Simulation summary

formula, space group, case, observed, theory, remark, result
In2Bi, Fm-3m, -, -, GGA-PBEsol, doubtful, mean Fermi velocity ⟨vF⟩ 5.517 10⁵ m/s
Mg₃Sn₂S₃Te₂, "R3m, no. 160", -, -, r²SCAN, doubtful: it includes the strain energy of another functional's geometry, ΔEf -0.89 eV/atom
yttrium tantalate, "P-4m2, no. 115", -, -, GGA-PBEsol, -, lowest Γ-point phonon frequency excluding acoustic modes (imaginary reported as negative) -163.2 1/cm
cesium lead iodide dibromide, "Cmc2₁, no. 36", -, -, HSE, -, cell volume per atom 42.7 Å3/atom
C₄H₆N₆Se₃, "C2/c, no. 15", -, -, rVV10, -, cell volume per atom 12.5 Å3/atom
TaSn₂, "P6₂22, no. 180", -, -, GGA-PBEsol, -, ΔEf 0.01 eV/atom
C10H10Br4N2Pt, C2/m, -, -, r²SCAN+D3(BJ), -, lowest Γ-point phonon frequency excluding acoustic modes (imaginary reported as negative) 40.31 1/cm
C₁₈H₁₀Cl₂O₂S₂, "P-1, no. 2", -1.2% uniaxial strain along [100], -, HSE06+D3(BJ), doubtful, CBM effective mass 5.59 m_e
LiIrGe₂O₆, "R3, no. 146", -, -, DFT-LDA, -, theoretical minimum direct energy gap 0.358 eV
Zr3PdNiCuAl3, P-6, -0.75% biaxial strain in the (11-20) plane, -, PBEsol+DMFT, -, largest persistent d-electron local moment in the paramagnet 0.030 μB; maximum instantaneous local moment of a d shell 0.997 μB; quasiparticle mass enhancement factor m*/mb 1.017
rhombohedral zinc indium sulfide, "R3m, no. 160", -, -, PET-OMAD-S+D3(BJ) (machine-learned potential), -, ΔEf -0.68 eV/atom
zinc-blende indium antimonide, "F-43m, no. 216", -1.6% biaxial strain in the (110) plane, unstrained InSb (F-43m): volume 33.85 Å³/atom (diffraction), r²SCAN, -, cell volume per atom 34.5 Å3/atom
Zn4Cd6SeSTe8, P1, +1% biaxial strain in the (001) plane, -, r²SCAN, -, a-axis length 7.729 Å; unit-cell parameter b 8.945 Å; c lattice constant 9.830 Å; ρ 5.537 g/cc; avg. NN distance rNN 2.615 Å; shortest S nearest-neighbour distance 2.358 Å
Mg₃Zn₃S₂Se₄, "P3m1, no. 156", at 1 GPa, -, HSE, -, a-axis length 4.029 Å; c lattice constant 19.70 Å; ρ 3.891 g/cc; avg. NN distance rNN 2.438 Å; shortest S nearest-neighbour distance 2.341 Å; longest S–neighbour distance in the first coordination sphere 2.445 Å
ordered Mo₀.₃₇₅W₀.₆₂₅, "Im-3m, no. 229", -, -, MACE-MPA-0 (machine-learned potential), -, ΔEf 0.00 eV/atom
gadolinium niobate, "C2/c, no. 15", -, -, GGA-PBEsol, -, largest on-site spin moment 6.783 μB
ordered Mo₀.₅W₀.₅S₁.₇₅Te₀.₂₅, "P3m1, no. 156", -0.8% uniaxial strain along [11-20], -, r²SCAN+D3(BJ), -, cell volume per atom 18.6 Å3/atom
ErSeI, "Pmmn, no. 59", +0.5% biaxial strain in the (001) plane, -, rVV10+SOC, not the ground state, net magnetic moment μ 0.90 Bohr magnetons per atom
ordered In₁.₂₅Al₀.₇₅NAs, "R3m, no. 160", -, -, MS-B86bl, -, D(E) averaged from about 0.4 eV below to about 0.4 eV above EF 0.071 states/eV per atom
chlorine, "P2₁/c, no. 14", -, -, HSE06+D3, doubtful: it relaxed to a cell whose proportions differ from the given one's by over 8%, theoretical electronic band gap 4.45 eV
InGa₂Al₃As₆, "P3m1, no. 156", -, -, rSCAN, -, ΔEf -0.52 eV/atom
FeOI, "P2/c, no. 13", -, -, rVV10, -, net magnetic moment μ 0.00 Bohr magnetons per atom
Pt2Al, P63/mmc, -, Pt2Al (Pmma): formation enthalpy -264 kJ/mol (quoted from the de Boer 1988 and Pretorius 1991 compilations), r²SCAN+SOC, -, ΔEf -0.80 eV/atom
Rh₂CoIn, "I4/mmm, no. 139", -, -, GGA-PBEsol, -, theoretical electronic band gap 0.00 eV